Computed values

formula, symmetry, case, experiment, method, remark, volume [Å³ per atom]
orthorhombic Mg2 O3 Zn1, #71, +4.5% equibiaxial strain in (001), -, DFT-PBEsol, -, 10.1
monoclinic Al1 As2 Ga2 N1, #6, -, -, MACE-MPA-0 (machine-learned potential), -, 18.8
trigonal ordered In0.125Ga0.875Se0.875S0.125, #156, +2% strain applied along the [11-20] axis, -, PBE+D3(BJ), -, 25.1
caesium silver bismuth chloride double perovskite, #225, -, "volume = 31.43 Å³/atom (293 K, diffraction)", DFT-PBE, -, 32.7
Zn3SSe2, P3m1, -, -, DFT-PBE, -, 22.4
orthorhombic ordered Hf0.5Zr0.5NiAl, #38, +2% equibiaxial strain in (001), -, DFT-PBEsol, -, 15.7
orthorhombic Nb1 W1, #65, -0.75% strain applied along the [010] axis, -, DFT-PBE, -, 16.9
orthorhombic ordered Hf0.75Ti0.25O2, #38, -, -, MACE-MPA-0 (machine-learned potential), -, 11.0
hexagonal Al1 Bi3 Sc2, #187, -, -, DFT-PBEsol, -, 26.6
monoclinic O5 W1 Zr1, #6, -3% equibiaxial strain in (100), -, DFT-PBEsol, -, 13.0
cubic C1 Ge3 Si4, #215, -1.5% strain applied along the [111] axis, -, DFT-PBE, -, 18.4
B1 chromium(III) nitride, -, -, volume = 8.92 Å³/atom (diffraction), DFT-PBE, not the ground state; doubtful, 9.1
trigonal As1 Cd2 Cl1, #156, +1% equibiaxial strain in (0001), -, optB86b-vdW, -, 29.7
Ga5PSb4, P4/mmm, -, -, DFT (LDA), -, 20.5
tetragonal Hf2 O8 Sn1 Zr1, #111, -, -, SevenNet-0 (machine-learned potential), -, 11.5
2H-germanium carbide, -, under 4.5 GPa pressure, -, GFN1-xTB (tight binding), -, 12.1